Simulation summary

scandium orthotantalate (space group Cmc2_1), under biaxial strain of +1.6% in the (100) plane by PBE → theoretical band gap 3.48 eV
InAlN2 (space group Cm), -0.8% biaxial strain in the (001) plane by HSE06@PBE → theoretical band gap 2.25 eV [measured: Al0.5In0.5N (alloy, wurtzite, P63mc): optical gap = 2.56 eV (film, sputtered on sapphire, degenerate n-type 10^20-10^21 cm-3, Burstein-Moss shifted)]
W2SeTe3 (space group P3m1), at 4 GPa by PBE0 → theoretical band gap 1.41 eV
MgZnO2 (space group P-4m2) by HSE06@PBE → theoretical band gap 3.60 eV [measured: MgZnO2 (alloy, P63mc): band gap = 4.5 eV (film)]
Co7Cu (space group C2/m), -1% uniaxial strain along [001] by PBEsol → theoretical band gap 0.00 eV
Ba2H3NO6 (space group P-62m) by PBEsol → theoretical band gap 2.74 eV
zinc-blende cadmium monosulfide (space group F-43m) by PBE → theoretical band gap 1.14 eV [measured: band gap = 2.42 eV (sphalerite, 298 K)]
Sn2GeSi3N8 (space group Pm), -3% biaxial strain parallel to (010), zero out-of-plane strain by LDA → theoretical band gap 2.31 eV
Na4Au2CTe (space group Amm2) by revTPSS (remark: doubtful: the gap is so narrow that the bands may be crossed or inverted) → theoretical band gap 0.11 eV
CuBiO2 (space group Pnma) by PBE → theoretical band gap 0.57 eV
ZrTiPb2 (space group Pmma) by r2SCAN → theoretical band gap 0.00 eV
zinc metavanadate (space group C2), uniaxially strained by +1.5% along [001] by PBEsol → theoretical band gap 2.52 eV [measured: ZnV2O6 (C2): optical gap = 2.09 eV (from a Tauc plot for an indirect gap, at an unstated temperature, by diffuse reflectance, on a powder)]
Ga3P2As (space group P3m1), at 8 GPa by GW (G₀W₀@PBE) → theoretical band gap 1.73 eV
nickelous bromide, isolated sheet by PBE → theoretical band gap 0.86 eV
Bi2TiAlO6 (space group I4/m), at 12 GPa by LDA → theoretical band gap 0.00 eV
SrPbTi2O6 (space group P4/mmm), under biaxial strain of -2% in the (001) plane by PBEsol → theoretical band gap 1.83 eV [measured: Pb0.5Sr0.5TiO3 (alloy): optical gap = 3.55 eV (film)]
TiTaCN (space group R3m) by PBEsol → theoretical band gap 0.00 eV
ScAlTe2H2 (space group Pmm2), at 12 GPa by PBEsol → theoretical band gap 0.00 eV
TaMnCoAl (space group F-43m) by GW (G₀W₀@PBE) (remark: doubtful: the step to a band edge, which was taken from another method's bands, may not hold here) → theoretical band gap 0.21 eV
Cs2PbGeBr6 (space group Fm-3m), in the unit cell of Cs2PbGeCl6 by HSE06 → theoretical band gap 0.60 eV
In2AlN3 (space group P3m1), under biaxial strain of -2% in the (0001) plane by AM05 → theoretical band gap 0.25 eV
sederholmite (nickel monoselenide), under biaxial strain of -1% in the (0001) plane by PBEsol → theoretical band gap 0.00 eV
Nb3Ga2 (space group P4/mbm) by rSCAN → theoretical band gap 0.00 eV
Ti5AlI2 (space group I4/mmm), -3% [001] uniaxial strain, lateral dimensions fixed by PBE+D3(BJ) → theoretical band gap 0.00 eV